According to BLYP, NiSi (#194) (started as NiAs type) has a formation energy of -0.3 eV per atom. Experiment gives NiSi (Pnma) a formation enthalpy of -86.1 kJ/mol, or -0.446 eV/atom (298 K).
At the rVV10 level, AlB2N3 (#38) shows a formation energy of -1.0 eV per atom.
According to PET-OMat-S (machine-learned potential), Cu2NiSn (Fm-3m) has a formation energy of 0.0 eV per atom. When Cu2NiSn (alloy, Fm-3m) is measured, the formation enthalpy is -56.39 kJ/mol (298 K, tin solution drop calorimetry).
At the SevenNet-0 (machine-learned potential) level, HgSeTeZn (#160) shows a formation energy of -0.4 eV per atom.
At the PBEsol level, La2O6SrZr (#14) shows a formation energy of -3.3 eV per atom.
According to r2SCAN, Al3AsP2 (#9) (remark: doubtful: it includes the strain energy of another functional's geometry) has a formation energy of -0.7 eV per atom.
At the PBEsol level, LiCo3C (Pm-3m) (remark: doubtful: it includes the strain energy of another functional's geometry) shows a formation energy of 0.1 eV per atom.
According to MACE-MPA-0 (machine-learned potential), Al8MoTi3 (#38) has a formation energy of -0.4 eV per atom.
At the PBEsol level, O4Sc2Zn (#160) shows a formation energy of -2.9 eV per atom.
According to LDA, AlInN2Zr4 (#187) has a formation energy of -1.4 eV per atom.
At the PET-OMat-S (machine-learned potential) level, Ga2LuPt (#123) shows a formation energy of -0.7 eV per atom.
At the SCAN level, Se2Zr (#137) (remark: doubtful: it includes the strain energy of another functional's geometry) shows a formation energy of -1.3 eV per atom.
According to PBE, Ca2ZrSnO6 (P4/mmm) has a formation energy of -2.6 eV per atom.
At the r2SCAN level, Ni4Pt3RuSi8 (#6) (remark: doubtful: it includes the strain energy of another functional's geometry) shows a formation energy of -0.6 eV per atom.
According to PET-OMat-S (machine-learned potential), InN6Sc2Y3 (#8) has a formation energy of -1.5 eV per atom.
According to PET-OMat-S (machine-learned potential), CGe2PbSi2 (#156) has a formation energy of 0.5 eV per atom.